{"compound": "C14H12F12I2N2", "space_group": "P-1", "system": "at 6 GPa", "method": "r2SCAN+D3(BJ)", "lowest optical phonon at the zone centre (negative if imaginary) [cm⁻¹]": 44.12}
{"compound": "Na3TeF", "space_group": "Pm-3m", "method": "DFT-LDA", "hole mass (harmonic mean over directions) [m_e]": 0.733}
{"compound": "MnRuI6", "space_group": "C2/m", "method": "rev-vdW-DF2", "density of states within about 0.2 eV of the Fermi level [states/eV per atom]": 0.868, "spin polarisation near the Fermi level [%]": 6.52, "largest spin moment on one atom [μB]": 3.821}
{"compound": "Zr2Ti2Fe2As3", "space_group": "P1", "method": "r²SCAN", "density of states within about 0.4 eV of the Fermi level [states/eV per atom]": 0.604, "energy relative to the Amm2 order [meV/atom]": 22.87}
{"compound": "MnGa2Al6", "space_group": "P-62m", "system": "+2% uniaxial deformation along [0001]", "method": "MACE-MPA-0 (machine-learned potential)", "volume [Å³ per atom]": 15.5}
{"compound": "MnPd5", "space_group": "Amm2", "method": "r²SCAN", "volume [Å³ per atom]": 14.9}
{"compound": "V2W7", "space_group": "P-3m1", "method": "r²SCAN", "density of states within about 0.2 eV of the Fermi level [states/eV per atom]": 0.369}
{"compound": "LaY4Ga5", "space_group": "P4/mmm", "method": "TASK", "density of states within about 0.2 eV of the Fermi level [states/eV per atom]": 0.386}
{"compound": "Hg3BeSTe3", "space_group": "R3m", "method": "MACE-MPA-0 (machine-learned potential)", "formation energy [eV per atom]": -0.15}
{"compound": "In2Ga4AsPSb4", "space_group": "Cm", "method": "SCAN+rVV10", "density of states within about 0.4 eV of the Fermi level [states/eV per atom]": 0.091}
{"compound": "CdPbAs2", "space_group": "I-42d", "method": "PET-MAD-S 1.6 (machine-learned potential)", "shear modulus (Hill average) [GPa]": 19.51, "Young's modulus (Hill average) [GPa]": 51.76, "elastic constant C11 [GPa]": 65.09, "elastic constant C12 [GPa]": 42.01, "elastic constant C13 [GPa]": 41.74, "elastic constant C33 [GPa]": 66.15}
{"compound": "Ni5InAs", "space_group": "P4/mmm", "method": "HSE", "remark": "doubtful: it includes the strain energy of another functional's geometry", "formation energy [eV per atom]": -0.24}
{"compound": "CsKNb2O6", "space_group": "Amm2", "method": "HSE", "density [g/cm³]": 5.197, "mean distance to the nearest neighbour [Å]": 2.048, "lattice constant a [Å]": 7.808, "lattice constant b [Å]": 6.062, "lattice constant c [Å]": 6.127, "mean distance from the Cs site to its 12 nearest neighbours [Å]": 3.005}
{"compound": "Ag2Ta2Se5S", "space_group": "Cm", "method": "r²SCAN", "volume [Å³ per atom]": 21.0}
{"compound": "KPF6 (potassium hexafluorophosphate)", "space_group": "R-3", "system": "strained +3.6% in shear between [0001] and [11-20]", "method": "HSE", "calculated smallest direct gap [eV]": 9.736, "hole mass (harmonic mean over directions) [m_e]": 4.465, "energy relative to the unstrained cell [meV/atom]": 0.387, "shear stress [GPa]": 0.249}
{"compound": "LaVS4", "space_group": "I41/a", "method": "DFT-LDA", "volume [Å³ per atom]": 22.2}
{"compound": "Li2AlGaSe4", "space_group": "I-4", "method": "HSE", "formation energy [eV per atom]": -1.15}
{"compound": "CoRuBr6", "space_group": "C2/m", "method": "PET-OMat-S (machine-learned potential)", "remark": "doubtful: it includes the strain energy of another functional's geometry", "formation energy [eV per atom]": -0.36}
{"compound": "La2PdZnAs2O2", "space_group": "P-4m2", "method": "DFT-LDA", "density of states within about 0.2 eV of the Fermi level [states/eV per atom]": 0.458}
{"compound": "Co8NiAg", "space_group": "P3m1", "system": "+3% biaxial strain in the (11-20) plane", "method": "GGA-PBEsol", "remark": "doubtful", "density of states within about 0.2 eV of the Fermi level [states/eV per atom]": 0.850, "spin polarisation near the Fermi level [%]": -63.24}
{"compound": "L12 TiPd3", "space_group": "Pm-3m", "system": "-3.6% uniaxial strain along [111]", "method": "rSCAN", "density of states within about 0.2 eV of the Fermi level [states/eV per atom]": 0.517, "mean Fermi velocity [10⁵ m/s]": 2.335, "energy relative to the unstrained cell [meV/atom]": 19.54, "uniaxial stress, positive in tension [GPa]": -11.47}
{"compound": "In2Li2SrP2", "space_group": "R-3m", "method": "MACE-MPA-0 (machine-learned potential)", "volume [Å³ per atom]": 23.2}
{"compound": "B8 barium oxide", "method": "rigid-ion Morse (force field)", "volume [Å³ per atom]": 20.9}
{"compound": "Ge9Sn", "space_group": "I-4", "system": "-1.6% biaxial strain in the (001) plane", "method": "r²SCAN", "lattice constant a [Å]": 8.965, "lattice constant c [Å]": 5.832, "density [g/cm³]": 5.472, "mean distance to the nearest neighbour [Å]": 2.460, "shortest distance from Ge to its first shell of neighbours [Å]": 2.442, "longest distance from Ge to its first shell of neighbours [Å]": 2.609}
{"compound": "Zr2Hf2S7Se", "space_group": "Cm", "method": "CAM-B3LYP", "calculated smallest direct gap [eV]": 3.747}
{"compound": "NiWO4 (nickel tungstate)", "space_group": "P2/c", "system": "at 2 GPa", "method": "GGA-PBEsol", "largest spin moment on one atom [μB]": 1.499, "experiment": "NiWO4 (P2/c): ordered moment 2.25 μB (for Ni, by neutron diffraction, on a single crystal)"}
{"compound": "AgCuIn2", "space_group": "P-6m2", "system": "at the lattice parameters of PdCuIn2", "method": "DFT-LDA", "density of states within about 0.2 eV of the Fermi level [states/eV per atom]": 0.309, "mean Fermi velocity [10⁵ m/s]": 10.06}
{"compound": "RuIrCo6", "space_group": "Pmm2", "method": "MACE-MPA-0 (machine-learned potential)", "lowest optical phonon at the zone centre (negative if imaginary) [cm⁻¹]": 97.85}
{"compound": "VTiTaB3", "space_group": "Imm2", "system": "on the lattice of VTiTaC3", "method": "r²SCAN", "mean distance to the nearest neighbour [Å]": 2.129, "mean distance from the B site to its 6 nearest neighbours [Å]": 2.165}
{"compound": "HfTiAg", "space_group": "I4mm", "method": "HSE", "remark": "doubtful: it includes the strain energy of another functional's geometry", "formation energy [eV per atom]": -0.05}
{"compound": "Ba2SrCdTe4", "space_group": "Imma", "system": "Imma order with 46% unlike pairs", "method": "HSE", "energy relative to the P2/m order [meV/atom]": 0.111}
{"compound": "CsCl-type scandium phosphide", "method": "HSE", "remark": "doubtful: it includes the strain energy of another functional's geometry", "formation energy [eV per atom]": -1.01, "experiment": "ScP (Fm-3m): formation enthalpy -343 kJ/mol (298 K, Knudsen effusion at 1767-2209 K)"}